First-principles data

Within HSE06, β-Sn (space group I41/amd) (+0.5% uniaxial strain along [001]) (remark: without LO-TO splitting) is found to have an ω_max(Γ) of 128 cm-1. Experiment gives unstrained Sn (beta-Sn, body-centred tetragonal, I41/amd) a highest zone-centre phonon of 125.1 cm⁻¹ (300 K, Raman scattering).
Within PBEsol, Na2CdSiSeTe3 (space group Cm) (remark: without LO-TO splitting) is found to have an ω_max(Γ) of 404 cm-1.
Within PBEsol, TaNbTi (space group Imma, no. 74) (remark: without LO-TO splitting) is found to have an ω_max(Γ) of 369 cm-1.
WAl (space group P4/mmm, no. 123) (keeping the TiAl lattice) was studied in HSE06 (remark: without LO-TO splitting), where its ω_max(Γ) equals 333 cm-1.
SrAgBi (space group I41md, no. 109) was studied in MACE-MPA-0 (machine-learned potential) (remark: without LO-TO splitting), where its ω_max(Γ) equals 133 cm-1.
Within r2SCAN, GeSi7 (space group P-4m2) (remark: without LO-TO splitting) is found to have an ω_max(Γ) of 509 cm-1.
Within HSE06+D3(BJ), Hf2GeS4Se2 (space group Cm, no. 8) (-1.5% axial strain in the [010] direction) (remark: without LO-TO splitting) is found to have an ω_max(Γ) of 373 cm-1.
infinite-layer LaNiO2 (-2.4% (001) biaxial strain, out-of-plane dimension fixed) was studied in PBEsol (remark: without LO-TO splitting), where its ω_max(Γ) equals 639 cm-1.
Within HSEsol, Nb2Zn (space group P4/nmm, no. 129) (remark: without LO-TO splitting) is found to have an ω_max(Γ) of 225 cm-1.
ordered Sn0.125Ge0.125Si0.75 (space group P-42m, no. 111) (biaxial ε∥ = +1.2%, (001) plane) was studied in PBEsol (remark: without LO-TO splitting), where its ω_max(Γ) equals 460 cm-1.
Y3TaSe7 (space group Cmcm, no. 63) was studied in PBEsol (remark: without LO-TO splitting), where its ω_max(Γ) equals 281 cm-1.
Ta5V (space group Cmmm, no. 65) was studied in PBEsol (remark: without LO-TO splitting), where its ω_max(Γ) equals 217 cm-1.
PtCu4 (space group I4/m, no. 87) was studied in PET-OMAD-S (machine-learned potential) (remark: without LO-TO splitting), where its ω_max(Γ) equals 223 cm-1.
RbYS2 (space group P63/mmc) (+0.75% biaxial strain in the (10-10) plane) was studied in PBEsol (remark: without LO-TO splitting), where its ω_max(Γ) equals 305 cm-1.
ordered Y2Si0.5Ge0.5S (space group I-4m2, no. 119) was studied in PBEsol (remark: without LO-TO splitting), where its ω_max(Γ) equals 300 cm-1.
Within PBEsol, Nb (space group Fddd) (+1.5% biaxial strain in the (010) plane) (remark: without LO-TO splitting) is found to have an ω_max(Γ) of 221 cm-1.
Within PET-OMat-S (machine-learned potential), Au2CuSiTe4 (space group I-4, no. 82) (remark: without LO-TO splitting) is found to have an ω_max(Γ) of 304 cm-1.
Within PBEsol, CuInSn (space group P63mc) (remark: without LO-TO splitting) is found to have an ω_max(Γ) of 168 cm-1.
CuSi (space group Immm, no. 71) (external pressure of 5 GPa) was studied in r2SCAN (remark: without LO-TO splitting), where its ω_max(Γ) equals 451 cm-1.
ordered Ga0.2Al0.8As (space group R3m, no. 160) was studied in PET-OMAD-S+D3(BJ) (machine-learned potential) (remark: without LO-TO splitting), where its ω_max(Γ) equals 390 cm-1.
Within PBEsol, Mg3HgO4 (space group P-6m2) (remark: without LO-TO splitting) is found to have an ω_max(Γ) of 548 cm-1.
ScLuO3 (space group P-6m2) was studied in r2SCAN (remark: without LO-TO splitting), where its ω_max(Γ) equals 707 cm-1.
Within r2SCAN, LaSeO (space group I4/mmm) (remark: without LO-TO splitting) is found to have an ω_max(Γ) of 429 cm-1.
Within PET-OMat-S (machine-learned potential), Mg2BC2 (space group I4/mmm) (remark: without LO-TO splitting) is found to have an ω_max(Γ) of 1425 cm-1.